- YTiO3 (space group No. 167): DFT-PBE net magnetic moment 0.20 μB/atom; vs experimental value: YTiO3 (orthorhombic GdFeO3-type perovskite, Pnma): saturation moment per atom 0.16 μB (single crystal, magnetometry)
- Fe5Ni3 (space group No. 21), (001) plane strained biaxially by -1%: DFT (LDA) net magnetic moment 1.84 μB/atom; vs experimental value: unstrained Fe0.625Ni0.375 (alloy): saturation moment per atom 1.914 μB (2 K, mean moment, mainly fcc)
- Fe6CoNi5 (space group No. 123): DFT (LDA) net magnetic moment 1.56 μB/atom
- NbNi4Sn (space group F-43m): DFT-PBEsol net magnetic moment 0.13 μB/atom
- HfZr2VS8 (space group No. 38): DFT-PBEsol net magnetic moment 0.08 μB/atom
- CsFeSiO4 (space group No. 33): PBE+U net magnetic moment 0.00 μB/atom
- MoPtMn2 (space group F-43m): WC net magnetic moment 1.21 μB/atom
- Cu4Sn2SiGeO12 (space group R3): DFT-PBE net magnetic moment 0.20 μB/atom